## O4 Si1 Zr1 (space group No. 59)
DFT (LDA) results
V/N: 9.8 Å³/atom
lab value: O4 Si1 Zr1 (I41/amd): volume 10.94 Å³/atom (diffraction)

## mu-Nb$_7$Ni$_6$, biaxially strained by +3% in the (0001) plane, cell otherwise fixed
CHGNet 0.3.0 (machine-learned potential) results
strain energy: 31.14 meV/atom
mean in-plane stress (negative in compression): 10.41 GPa

## titanium(IV) sulfide (TiS$_2$) (space group No. 164), +1.5% strain applied along the [11$\bar{2}$0] axis
PBE+D3(BJ) results
mean Fermi speed: 3.232 10⁵ m/s
strain energy: 1.507 meV/atom
uniaxial stress σ (positive in tension): 2.004 GPa

## PbSnF4 (space group P21)
DFT-PBEsol results
remark: doubtful: it includes the strain energy of another functional's geometry
ΔE$_f$: -2.26 eV atom⁻¹

## LiAlPBr (space group R3m)
DFT-PBEsol results
V/N: 24.3 Å³/atom

## epsilon-TiH2 (space group I4/mmm)
DFT-PBEsol results
ΔE$_f$: -0.60 eV atom⁻¹
lab value: formation enthalpy -144 kJ/mol (the most negative of five values that differ by 15%)

## Fe2 Ir1 Pd1 (space group No. 123), (001) plane strained biaxially by -1.6%
RPBE results
magnetic moment: 0.00 μB/atom

## Ir1 Ni1 Si1 (space group No. 216), constrained to the CoNiSi lattice
DFT (LDA) results
mean NN distance: 2.267 Å
Ir-site bond length averaged over the 4 nearest neighbours: 2.267 Å

## Ge1 Si1 (space group No. 44)
DFT-r2SCAN results
minimum optical phonon frequency ω$_{min}$ at the Γ point (imaginary modes negative): 107.7 1/cm

## Hf1 Nb1 O6 Sr2 (space group No. 123), at a pressure of 3 GPa
DFT-r2SCAN results
calculated bandgap: 0.00 eV

## Al2 Ga1 Sb3 (space group No. 156), -2.4% strain applied along the [0001] axis
DFT-PBE results
cell length a: 4.428 Å
c-axis length: 10.51 Å
crystallographic density D$_x$: 4.552 g/cm3
mean NN distance: 2.662 Å
shortest Ga–neighbor distance in the first coordination shell: 2.658 Å
longest Ga bond length in the first coordination shell: 2.692 Å

## C1 N1 Ta1 W1 (space group No. 8), +4.5% strain applied along the [010] axis
LAK results
calculated bandgap: 0.00 eV

## MAX-phase Mo$_2$GaC, biaxially strained by +1.5% in the (0001) plane, cell otherwise fixed
DFT-PBEsol results
mean NN distance: 2.278 Å
shortest Mo–neighbor distance in the first coordination shell: 2.114 Å
longest Mo bond length in the first coordination shell: 2.114 Å

## Ga1 Mg14 Mo1 (space group No. 38)
PW91 results
electronic density of states near the Fermi level (within about 0.4 eV): 0.552 states/eV per atom

## Ca6 O8 Zr1 (space group No. 225)
SevenNet-0 (machine-learned potential) results
minimum optical phonon frequency ω$_{min}$ at the Γ point (imaginary modes negative): 109.2 1/cm

## Ag1 Au1 (space group No. 221)
DFT-PBE results
electronic density of states near the Fermi level (within about 0.2 eV): 0.287 states/eV per atom
mean Fermi speed: 12.91 10⁵ m/s
ΔE relative to R$\bar{3}$m: 11.74 meV/atom